Computed values

When unstrained AgCl (Fm-3m) is measured, the highest zone-centre phonon is 105 cm⁻¹ (290 K, far-infrared reflection). With DFT-PBEsol, we obtain for NaCl-type AgCl (+2.4% equibiaxial strain in (111)) (remark: without LO-TO splitting) a maximum zone-center phonon frequency (no LO-TO splitting) of 120 cm^-1.
Calculations on Ba$_{2}$HfPbO$_{6}$ (#87) with SevenNet-l3i5 (machine-learned potential) yield a lowest optical phonon frequency at Γ (imaginary shown as negative) of 14.46 cm^-1.
Calculations on SrMnSbF (P4/nmm) (+0.75% biaxial strain in the (001) plane) with DFT-PBE yield a net spin moment of 0.00 μB per atom.
Calculations on SiGe (#44) (uniaxial strain ε = +0.8% along [100]) with DFT-PBEsol yield a strain energy per atom of 0.568 meV atom⁻¹ and a σ (uniaxial, tension positive) of 1.139 GPa.
Calculations on Cu$_{3}$Ag$_{3}$Sn$_{2}$ (#25) with PW91 yield a mean density of states in a window of roughly ±0.2 eV centred on E$_{F}$ of 0.267 states/eV per atom.
With PET-OMat-S (machine-learned potential), we obtain for HfTiNbN$_{3}$ (#107) (-1.5% equibiaxial strain in (110)) a V/N of 10.7 A^3/atom.
With DFT-PBEsol, we obtain for CoPt$_{2}$NiAl$_{4}$ (#38) a V/N of 13.0 A^3/atom.
Calculations on SnZnO2 (P4mm) (at 0.5 GPa) with PBE+D3(BJ) yield a mean density of states in a window of roughly ±0.4 eV centred on E$_{F}$ of 0.129 states/eV per atom.
In the lab, LuN (Fm-3m) shows a volume of 13.53 Å³/atom (diffraction). Calculations on LuN (Fm-3m) with PET-OMat-S (machine-learned potential) yield a V/N of 13.4 A^3/atom.
With r²SCAN+rVV10, we obtain for NbVO4 (Pmn21) (+1.5% uniaxial strain along [010]) a mean density of states in a window of roughly ±0.4 eV centred on E$_{F}$ of 0.357 states/eV per atom, a spin polarisation in the vicinity of the Fermi level of 81.64 % and a max. atomic spin moment m$_{s}$ of 1.741 μB.
Calculations on ScCd$_{4}$ (#87) with DFT-PBEsol yield a formation enthalpy of -0.13 eV/atom.
Calculations on KGaF$_{4}$ (#140) with PBEsol+D3(BJ) (remark: doubtful) yield a direction-averaged hole mass m$_{h}$ (harmonic mean) of 6.835 mₑ.